Computed values

InI (indium monoiodide), sheet, under an in-plane biaxial strain of +1.6%
functional: PBEsol
conduction band minimum below the vacuum level: 2.88 eV

orthorhombic NbZrPb2O6 [Pmm2, #25]
functional: MACE-MPA-0 (machine-learned potential)
volume per atom: 14.8 Å3/atom

trigonal Al3PAsSb [P3m1, #156]
functional: LDA
average electron effective mass: 0.33 mₑ

β-InSe [P63/mmc], +1.5% biaxial strain in the (0001) plane
functional: HSE06@PBE
calculated direct band gap: 0.698 eV
expt.: unstrained InSe (P63/mmc): band gap 1.28 eV

cubic LaAlO3 [Pm-3m]
functional: r2SCAN+rVV10
volume per atom: 10.8 Å3/atom
expt.: volume 11.08 Å³/atom (diffraction)

Cd4S3Se [Cm], at 2 GPa
functional: Stillinger-Weber (force field)
volume per atom: 24.7 Å3/atom

KGaF4 [I-4m2]
functional: PBE
volume per atom: 17.3 Å3/atom
expt.: KGaF4 (Pnma): volume 14.56 Å³/atom (diffraction)

trigonal ZrHf2S5Se [P3m1, #156]
functional: PBE+D3(BJ)
volume per atom: 22.1 Å3/atom